DFT results

formula & symmetry & system & method & result \\
\hline
AgTa3O8 & P21/c & - & HSE & theoretical band gap 3.78 eV \\
SiSeS & P21/c & - & HSE & theoretical minimum direct energy gap 3.69 eV \\
Sm2Mn2O7 & Fd-3m & - & r²SCAN & elastic shear modulus 113 GPa; Young's modulus 285 GPa \\
CsCl-type IrGa & - & (210)-oriented surface & r²SCAN & surface energy σ 1.42 J/m^2 \\
Cs2PbBi2 & C2/m & - & r²SCAN+rVV10 & average volume per atom 43.7 Å^3/atom \\
HfTa5C4 & C2/m & - & r²SCAN & crystal density 14.31 g/cm³; energy relative to competing phases 107 meV per atom; atomization energy per atom 8.34 eV/atom; N(EF) 0.27 per eV per atom \\
titanite-type CaAlSiO4F & - & - & a hybrid's calculation of manganese's light (HSE06 ΔSCF on r²SCAN+U's structure, scaled to measurement) & Eem(Mn²⁺) 2 eV \\
GeMoO4 & I41md & - & r²SCAN+U & elastic shear modulus 111 GPa; Young's modulus 289 GPa \\